| compound | space group | functional | remark | computed band gap [eV] | measured |
|---|---|---|---|---|---|
| LiVO3·H2O | P21/m | hybrid DFT (HSE06) | - | 4.34 | - |
| TaCoGe (tantalum cobalt germanide) | F-43m, #216 | hybrid DFT (HSE06) | - | 1.76 | - |
| Ba6Ga2TeO12 | C2/m | r2SCAN+rVV10 | - | 3.07 | - |
| InGaSe2 (indium gallium selenide) | P6_3mc, #186 | hybrid DFT (HSE06) | - | 1.31 | - |
| Ag3Al5S9 (silver aluminum sulfide) | Cc, #9 | hybrid DFT (HSE06) | - | 2.97 | - |
| ZnV7O17 (zinc vanadium oxide) | C2/m, #12 | r2SCAN+U | - | 1.37 | - |
| Ni-Cu-In-Sn compound NiCu2In5Sn | P3m1, #156 | DFT (r2SCAN) | - | 0.00 | - |
| Ba5(AsO4)3F apatite | - | an optimally tuned hybrid with spin-orbit coupling | - | 7.60 | - |
| ZnScAlO4 (zinc scandium aluminum oxide) | P2/m, #10 | hybrid DFT (HSE06) | - | 5.09 | - |
| MgPt2O4(OH)F | P6_3/m, #176 | hybrid DFT (HSE06) | - | 3.54 | - |
| In4GaAs5 (indium gallium arsenide) | P2_1, #4 | hybrid DFT (HSE06) | - | 0.54 | Ga0.2In0.8As (alloy, F-43m): band gap = 0.51 eV (film, 300 K, direct; epitaxial single crystal on (100) GaAs, n = 1e17-1e18 cm-3, electroreflectance) |
| scandium sesquitelluride | R-3m, #166 | r2SCAN+D4 | - | 0.77 | - |
| diyttrium triselenide | Pnma, #62 | hybrid DFT (HSE06) | - | 1.05 | - |
| MgGaF5 | C2/c | hybrid DFT (HSE06) | - | 8.05 | - |
| Bi6Cu2ThO8I2Cl6 | I4/mmm, #139 | HSE06+D3 | - | 1.07 | - |
| orthorhombic strontium metaplumbate | - | hybrid DFT (HSE06) | - | 1.38 | band gap = 1.76 eV (optical) |
| Hg3(BF4)2F4 | P-1, #2 | HSE06+D3 | - | 3.73 | - |
| NiHfF7 | P212121 | hybrid DFT (HSE06) | - | 3.17 | - |
| K2H2C(OH)2 | P-1 | r2SCAN+rVV10 | - | 3.66 | - |
| Li3GeS | R-3m, #166 | hybrid DFT (HSE06) | - | 1.23 | - |
| Er2V2O7 | Fd-3m | hybrid DFT (HSE06) | 4f levels left out | 2.04 | - |
| Lu11AgTa4O28 (lutetium silver tantalum oxide) | C2, #5 | r2SCANh | - | 1.51 | - |
| Sr5SnSb2 (strontium tin antimonide) | Cmcm, #63 | HSEsol | - | 0.00 | - |
| Co2Ni7Si3 | P4/mmm | DFT (r2SCAN) | - | 0.00 | - |